{"compound": "RuTiHfN₃", "space_group": "P3m1, no. 156", "method": "r2SCAN meta-GGA", "remark": "doubtful: it includes the strain energy of another functional's geometry", "formation energy [eV per atom]": -1.17}
{"compound": "CuC₂N₂S₂", "space_group": "P1̄, no. 2", "system": "under biaxial strain of +1% in the (010) plane", "method": "PBE+D3(BJ)", "density of states within about 0.2 eV of the Fermi energy [states/eV per atom]": 0.247, "strain energy per atom [meV per atom]": 0.101, "avg. in-plane stress (+ = tension) [GPa]": 0.207}
{"compound": "Mo2GeSi3", "space_group": "Aem2", "method": "DFT-LDA", "density of states within about 0.4 eV of the Fermi energy [states/eV per atom]": 0.139}
{"compound": "Nb₂LiNaO₆", "space_group": "R3, no. 146", "system": "under biaxial strain of +0.8% in the (0001) plane", "method": "DFT (PBE)", "strain energy per atom [meV per atom]": 1.178, "avg. in-plane stress (+ = tension) [GPa]": 2.221}
{"compound": "copper(I) bromide-IV", "experiment": "CuBr (F-43m): highest zone-centre phonon = 138 cm⁻¹ (single crystal, 80 K, Raman)", "method": "DFT-LDA", "remark": "without LO-TO splitting", "ω_max(Γ) [1/cm]": 185}
{"compound": "zinc selenide", "space_group": "P4/nmm, no. 129", "method": "r2SCAN meta-GGA", "remark": "doubtful: it includes the strain energy of another functional's geometry", "energy difference ΔE with respect to the zincblende phase [meV per atom]": 199.2}
{"compound": "cubic PbTiO3", "space_group": "Pm-3m", "system": "started as Pmmm", "method": "PBE+rVV10L", "computed minimum direct band gap [eV]": 1.603}
{"compound": "Sn₂NiCu₅", "space_group": "Pmm2, no. 25", "system": "+1.6% uniaxial deformation along [010]", "method": "DFT (PBE)", "cell length a [angstrom]": 4.331, "cell parameter along the b axis [angstrom]": 5.498, "lattice parameter c [angstrom]": 4.818, "volumetric mass density [g/cm^3]": 8.883, "average nearest-neighbor distance ⟨dNN⟩ [angstrom]": 2.634, "shortest Sn–neighbor distance in the first coordination shell [angstrom]": 2.667}